Calculated properties

A15 V3Ir (space group Pm-3n) (+3% uniaxial strain along [001]) was studied in HSE06, where its cell volume per atom equals 13.5 Å³ per atom. Experiment gives unstrained V3Ir (Pm-3n) a volume of 13.70 Å³/atom (diffraction).
Within PBEsol, tetragonal ZrTi₄N₄ (space group I4/m) is found to have a cell volume per atom of 10.8 Å³ per atom.
HfSe (space group P63/mmc) was studied in SevenNet-l3i5 (machine-learned potential), where its cell volume per atom equals 19.3 Å³ per atom.
RbCsMgBrCl3 (space group I4mm) was studied in r2SCAN, where its cell volume per atom equals 31.5 Å³ per atom.